- high-pressure delta-V2O5, under biaxial strain of +3% in the (010) plane: PBEsol mean atomic volume 10 Å^3/atom [observed: unstrained V2O5 (Pmmn): volume = 12.80 Å³/atom (292 K, diffraction)]
- B2PAs in I-42d: vdW-DF2 mean atomic volume 13 Å^3/atom
- WMo2Ni in I4/mmm: PET-OMat-S (machine-learned potential) mean atomic volume 15 Å^3/atom
- Zn2PbO4 in Cmmm: r2SCAN-L mean atomic volume 13 Å^3/atom
- Ir2PtNiAl2 in P4mm: LDA mean atomic volume 13 Å^3/atom
- SrGe2Cl6 in C2/m: SCAN+rVV10 mean atomic volume 26 Å^3/atom
- Zn2SnSiAs4 in I-42m, at 1 GPa: r2SCAN mean atomic volume 23 Å^3/atom
- Ca2Nb2O7 in Cmc2_1: PBEsol mean atomic volume 13 Å^3/atom [observed: Ca2Nb2O7 (Pna21): volume = 12.73 Å³/atom (293 K, diffraction)]
- SrCaBi2O6 in R3: HSE06 mean atomic volume 15 Å^3/atom
- NaScO2 in R3m: HSE06 mean atomic volume 12 Å^3/atom [observed: NaScO2 (R-3m): volume = 11.77 Å³/atom (diffraction)]
- HfSnO4 in Cmmm, at 7.5 GPa: PET-MAD-S 1.6+D3(BJ) (machine-learned potential) mean atomic volume 12 Å^3/atom
- ordered Mg0.5Cd0.5Te in Pmn2_1: PBEsol mean atomic volume 34 Å^3/atom
- NbRhIr2 in P4/mmm: r2SCAN mean atomic volume 15 Å^3/atom
- KLi2AsBr6 in R-3: PET-OMat-S (machine-learned potential) mean atomic volume 32 Å^3/atom
- beta-cristobalite SiO2 in I-42d, +2% uniaxial strain along [100]: r2SCAN mean atomic volume 15 Å^3/atom [observed: unstrained SiO2 (P3221): volume = 12.57 Å³/atom (diffraction)]
- Rb2HgF5 in P4/mmm: LDA mean atomic volume 18 Å^3/atom